First-principles data

K6O2Se (P-31m)
functional: r2SCAN+rVV10
calculated density: 2.03 g/cm³
signed distance to the hull of all other phases (positive above): 65 meV atom⁻¹
cohesion energy: 2.73 eV atom⁻¹

C3LiNOTi4 (R3m)
functional: r2SCAN
formation enthalpy: -1.4 eV atom⁻¹

BiCdIr (F-43m)
functional: r2SCAN+rVV10
formation enthalpy: 0.1 eV atom⁻¹

3R-AlCuO2, temperature: 300
functional: Boltzmann equation in r2SCAN
mean relative phonon linewidth at 300 K (BTE, r2SCAN): 1.80 %
relative coherence contribution to the lattice thermal conductivity at 300 K (BTE, r2SCAN): 0.24 %

Mn9S16Zn7 (P-4), gap: HSE06, wavelength: 193, period: 100, width: 30, height: 150
functional: Meep, on r2SCAN with the gap of HSE06
extinction ratio of the wire grid at 193 nm: 42.2 dB
pass-axis transmittance of the wire grid at 193 nm: 26 %

SbSc (F-43m)
functional: HSE06, on the structure from r2SCAN+rVV10, of the electrons alone, at long wavelengths
HSE06 birefringence: 0.000
n_HSE06: 2.780

t-Bi2Pt
functional: r2SCAN
bulk resistivity at room temperature: 56 micro-ohm cm
measured: resistivity = 76.8 μΩ cm (trigonal layered, single crystal, in the basal plane, 300 K, four-probe transport)

Ag2As2FeMn3Ni3O24P4Pt (P2)
functional: r2SCAN+U
remark: the magnetic order is undecided
maximum local moment m_max: 4.28 μ_B
saturation magnetic polarisation J_s: 0.00 T
energy by which FM order is favored over the best competing order: -5 meV per magnetic atom